DFT results

As2Mn2Zn (P-3m1, no. 164) was studied in rVV10, where its m_spin(Mn) equals 3.05 μB.
Within r2SCAN+rVV10, MnV2O4 (Fd-3m) is found to have a m_spin(Mn) of 3.86 μB and a m_spin(V) of 1.51 μB. Experiment gives it an ordered moment of 4.2 μB (for Mn, roughly, at 5 K, by neutron diffraction, on a powder) and an ordered moment of 1.3 μB (for V, roughly, at 5 K, by neutron diffraction, on a powder).